Calculated properties

[DFT-LDA] carbon dioxide-I (remark: without LO-TO splitting): highest Γ-point phonon frequency = 2417 cm^-1 [measured: CO2 (alpha-CO2 (cubic), Pa-3): highest zone-centre phonon 2344 cm⁻¹ (film, 65 K, infrared transmission spectroscopy)]
[r2SCAN+D3(BJ)] orthorhombic monochlorogermane (GeH3Cl) [Cmc2_1], at 4 GPa (remark: without LO-TO splitting): highest Γ-point phonon frequency = 2296 cm^-1
[MACE-MPA-0 (machine-learned potential)] monoclinic ZnGaSiN3 [Cc] (remark: without LO-TO splitting): highest Γ-point phonon frequency = 842 cm^-1
[rVV10] rhombohedral C6H18Cr2N12 [R-3], at 2 GPa (remark: without LO-TO splitting): highest Γ-point phonon frequency = 3398 cm^-1
[PET-OMat-S (machine-learned potential)] orthorhombic CoNiCu6 [Cmmm] (remark: without LO-TO splitting): highest Γ-point phonon frequency = 267 cm^-1
[GGA-PBEsol] tetragonal Zr2CoNiPb2 [P-4m2] (remark: without LO-TO splitting): highest Γ-point phonon frequency = 216 cm^-1
[GGA-PBEsol] tetragonal Rb2ZnSnTe4 [I-42m] (remark: without LO-TO splitting): highest Γ-point phonon frequency = 196 cm^-1
[MACE-MPA-0 (machine-learned potential)] cubic MnPtCoSn [F-43m] (remark: without LO-TO splitting): highest Γ-point phonon frequency = 190 cm^-1
[PET-OMat-S (machine-learned potential)] tetragonal VMo8 [I4/mmm] (remark: without LO-TO splitting): highest Γ-point phonon frequency = 272 cm^-1
[GGA-PBEsol] monoclinic sodium hydroselenide (NaHSe) [P2_1/m] (remark: without LO-TO splitting): highest Γ-point phonon frequency = 2201 cm^-1
[GGA-PBEsol] rhombohedral W2MoPt [R-3m] (remark: without LO-TO splitting): highest Γ-point phonon frequency = 234 cm^-1
[r²SCAN] scheelite-type rubidium perrhenate, +2% biaxial strain in the (100) plane (remark: without LO-TO splitting): highest Γ-point phonon frequency = 998 cm^-1